Computed values

r2SCAN+D3(BJ) gives InSb3STe2Se3 in No. 8 (remark: doubtful: the gap is so narrow that the bands may be inverted) a reciprocal of the direction-averaged inverse hole effective mass of 0.434 m_0.
DFT (PBEsol) predicts that LiBiTi2O6 in No. 146 ((0001)-plane biaxial strain: -1.5%) has an atomic volume of 11.1 Å^3/atom.
r2SCAN meta-GGA predicts that marcasite-type ruthenium diarsenide ((001)-plane biaxial strain: +3%, cell clamped out of plane) has a lowest q = 0 optical phonon frequency ν_opt (minus sign if imaginary) of 124.2 cm^-1.
rVV10 predicts that W2MoS6 in No. 156 has a ΔH_f of -0.92 eV/atom.
r2SCAN+D4 predicts that CuSbCl2I2 in No. 156 (P = 3 GPa) has a calculated electronic band gap of 0.00 eV.
optB88-vdW predicts that RuCoSi2 in P4/mmm (remark: doubtful: it includes the strain energy of another functional's geometry) has a ΔH_f of -0.33 eV/atom.
DFT (PBEsol) gives GaAlO3 in No. 160 a reciprocal of the direction-averaged inverse hole effective mass of 0.800 m_0.
DFT (PBE) predicts that Nd2Co17B3 in R-3m has an atomic volume of 12.2 Å^3/atom.
DFT-LDA predicts that ordered Hg3P0.5As0.5 in No. 187 (remark: doubtful: it relaxed to a cell whose proportions differ from the given one's by over 8%) has a ΔH_f of 0.24 eV/atom.
r2SCAN meta-GGA predicts that ordered GaP0.375As0.625 in No. 3 (uniaxially strained by -1.5% along [100]) has an atomic volume of 21.6 Å^3/atom.
DFT (PBEsol) predicts that sphalerite (zinc(II) sulfide) ((001)-plane biaxial strain: -1.5%) has an atomic volume of 19.0 Å^3/atom. When unstrained ZnS (F-43m) is measured, the volume is 20.51 Å³/atom (diffraction).
WC gives GaBN2 in No. 156 a reciprocal of the direction-averaged inverse hole effective mass of 0.677 m_0.
DFT (PBEsol) predicts that Pd2Ni6GeSi7 in Pm (-2.25% uniaxial strain along [010]) (remark: doubtful) has an elastic strain energy of 1.939 meV atom⁻¹.
DFT (PBE) gives VTa2Si6 in No. 69 an average DOS within approximately ±0.2 eV of the Fermi level of 0.343 states/eV per atom.
DFT (PBE) predicts that WCrN2 in P3m1 (remark: doubtful) has a Fermi-level density of states of 0.541 states/eV per atom.
WC gives Ru2GeSi in Pmc21 an average DOS within approximately ±0.2 eV of the Fermi level of 0.710 states/eV per atom.